{"compound": "MgBaTe₂O₇", "space_group": "#40", "method": "LAK", "remark": "doubtful", "hole mass (harmonic mean over directions) [m_e]": 1.816}
{"compound": "Ti₂HfO₆", "space_group": "#21", "system": "at a pressure of 1 GPa", "method": "DFT-PBE", "lattice constant a [Å]": 5.778, "lattice constant b [Å]": 10.28, "lattice constant c [Å]": 6.450, "density [g/cm³]": 3.208, "mean distance to the nearest neighbour [Å]": 1.827, "shortest distance from Ti to its first shell of neighbours [Å]": 1.811}
{"compound": "V₃TiO₆", "space_group": "#146", "method": "HSEsol", "largest spin moment on one atom [μB]": 1.762}
{"compound": "TiN", "space_group": "#225", "system": "cell parameters taken from InN", "method": "DFT-r2SCAN", "mean distance to the nearest neighbour [Å]": 2.331, "mean distance from the Ti site to its 6 nearest neighbours [Å]": 2.331}
{"compound": "SiC7", "space_group": "P-43m", "method": "PET-OMAD-S+D3(BJ) (machine-learned potential)", "volume [Å³/atom]": 7}
{"compound": "IrGdSr₂O₆", "space_group": "#148", "method": "PBE+U", "lattice constant a [Å]": 5.947, "lattice constant c [Å]": 14.14}
{"compound": "AlGa₂Sb₃", "space_group": "#119", "method": "DFT-PBE", "calculated band gap [eV]": 0.2}
{"compound": "bct In", "method": "SevenNet-l3i5 (machine-learned potential)", "volume [Å³/atom]": 28, "measured": "volume 26.14 Å³/atom (diffraction)"}
{"compound": "shandite-type Pb₂Rh₃Se₂", "system": "at a pressure of 4 GPa", "method": "DFT-PBEsol", "lattice constant a [Å]": 5.656, "lattice constant c [Å]": 14.20, "density [g/cm³]": 11.16, "mean distance to the nearest neighbour [Å]": 2.533, "shortest distance from Rh to its first shell of neighbours [Å]": 2.405, "longest distance from Rh to its first shell of neighbours [Å]": 2.405, "measured": "Pb2Rh3Se2 (R-3m) at ambient pressure: a = 5.721 Å (293 K, X-ray diffraction), density 10.63 g/cm³ (experimental density)"}
{"compound": "hcp Sc", "method": "DFT-r2SCAN", "density of states within about 0.2 eV of the Fermi level [states/eV per atom]": 1.926, "mean Fermi velocity [10⁵ m/s]": 2.373}
{"compound": "ordered Cd₀.₅Zn₀.₅SnO₃", "space_group": "#146", "system": "under uniaxial strain of +2.25% in the [0001] direction, other dimensions fixed", "method": "DFT-PBEsol", "mean distance to the nearest neighbour [Å]": 2.070, "shortest distance from Zn to its first shell of neighbours [Å]": 2.060, "longest distance from Zn to its first shell of neighbours [Å]": 2.335}
{"compound": "ordered Mg₀.₂₅Cd₀.₅Zn₀.₁₂₅Hg₀.₁₂₅Te", "space_group": "#44", "system": "biaxial ε∥ = +1%, (001) plane", "method": "CHGNet 0.3.0 (machine-learned potential)", "energy relative to the unstrained cell [meV/atom]": 0.231, "mean in-plane stress, positive in tension [GPa]": 0.116}
{"compound": "W₃NbS₂Se₆", "space_group": "#156", "system": "biaxial ε∥ = +3.6%, (0001) plane", "method": "GFN1-xTB (tight binding)", "volume [Å³/atom]": 19}
{"compound": "Cd2ZnSTe2", "space_group": "Imm2", "system": "-1% biaxial strain in the (001) plane", "method": "DFT-PBEsol", "calculated smallest direct gap [eV]": 0.604}
{"compound": "ordered VS₁.₅Se₀.₅", "system": "2D slab", "method": "r2SCAN+rVV10", "net magnetic moment [μB/atom]": 0.3}
{"compound": "MoCrCN", "space_group": "#160", "method": "DFT-PBE", "formation energy [eV/atom]": -0.1}
{"compound": "wurtzite InAs", "method": "DFT-PBEsol", "volume [Å³/atom]": 28, "measured": "InAs (F-43m): volume 27.79 Å³/atom (diffraction)"}
{"compound": "AgAl", "space_group": "P213", "method": "r2SCAN+SOC", "density of states within about 0.2 eV of the Fermi level [states/eV per atom]": 0.234}
{"compound": "Rb2SnF6", "space_group": "Fm-3m", "method": "DFT-r2SCAN", "density [g/cm³]": 4.065, "mean distance to the nearest neighbour [Å]": 2.224, "lattice constant a [Å]": 8.705, "mean distance from the F site to its first shell of neighbours [Å]": 1.979}
{"compound": "Ir₃Ge₇", "space_group": "#229", "system": "-0.5% strain applied along the [001] axis", "method": "DFT-PBEsol", "volume [Å³/atom]": 16}
{"compound": "Ca3TaO4", "space_group": "Pm-3m", "method": "DFT-r2SCAN", "longitudinal speed of sound in a polycrystal [km/s]": 6.657, "transverse speed of sound in a polycrystal [km/s]": 3.796, "elastic Debye temperature [K]": 540.5}
{"compound": "SnCdO₃", "space_group": "#12", "system": "cell parameters taken from ZnSnO₃", "method": "DFT-PBEsol", "mean electron effective mass [m_e]": 0.28}
{"compound": "Ca₄PBiO", "space_group": "#107", "system": "biaxial ε∥ = -0.5%, (100) plane", "method": "optB88-vdW", "volume [Å³/atom]": 24}
{"compound": "α-Zr", "system": "under uniaxial strain of +1% in the [0001] direction, other dimensions fixed", "method": "PET-OMAD-S (machine-learned potential)", "remark": "without LO-TO splitting", "highest zone-center phonon frequency [cm-1]": 155}
{"compound": "In₄AsN₃", "space_group": "#215", "method": "DFT-PBE", "calculated band gap [eV]": 0.0}
{"compound": "CSi₄", "space_group": "#12", "method": "DFT-PBEsol", "density of states within about 0.2 eV of the Fermi level [states/eV per atom]": 0.103, "shear modulus (Hill average) [GPa]": 71.27, "Young's modulus (Hill average) [GPa]": 177.7, "Poisson's ratio (Hill average)": 0.246, "Vickers hardness (empirical estimate) [GPa]": 10.76, "longitudinal speed of sound in a polycrystal [km/s]": 8.954}
{"compound": "wurtzite ZnS", "space_group": "P63mc", "system": "-2.4% uniaxial strain along [11-20]", "method": "DFT-PBEsol", "mean electron effective mass [m_e]": 0.17, "measured": "unstrained ZnS (P63mc): electron mass 0.28 m_e (experimental value quoted from Madelung's 1992 compilation)"}
{"compound": "bcc W", "method": "PET-OMAD-S (machine-learned potential)", "longitudinal speed of sound in a polycrystal [km/s]": 4.829, "transverse speed of sound in a polycrystal [km/s]": 2.473, "elastic Debye temperature [K]": 329.4, "measured": "longitudinal speed of sound 5410 m/s (polycrystal, drawn), transverse speed of sound 2.89 km/s (ultrasonic), Debye temperature 383 K (compiled low-temperature limit)"}
{"compound": "ordered Co₂Hf₀.₅Zr₀.₅Si₂", "space_group": "#65", "system": "+3% biaxial strain parallel to (001), zero out-of-plane strain", "method": "PET-OMat-S (machine-learned potential)", "energy relative to the unstrained cell [meV/atom]": 30.01, "mean in-plane stress, positive in tension [GPa]": 11.09}
{"compound": "fcc Co", "method": "DFT-r2SCAN", "elastic Debye temperature [K]": 513.2, "measured": "Debye temperature 410 K (cubic)"}
{"compound": "ordered Ta₀.₄Nb₀.₆C", "space_group": "#166", "method": "PET-OMAD-S (machine-learned potential)", "elastic constant C44 [GPa]": 182.6, "Poisson's ratio (Hill average)": 0.286, "longitudinal speed of sound in a polycrystal [km/s]": 6.695, "transverse speed of sound in a polycrystal [km/s]": 3.664, "elastic Debye temperature [K]": 547.0}
{"compound": "TiSn2S6", "system": "sheet", "method": "DFT-PBE", "lattice constant a [Å]": 3.605, "lattice constant b [Å]": 18.99, "mean distance to the nearest neighbour [Å]": 2.516, "height between the outermost atoms [Å]": 2.973, "shortest distance from Ti to its first shell of neighbours [Å]": 2.467, "longest distance from Ti to its first shell of neighbours [Å]": 2.492}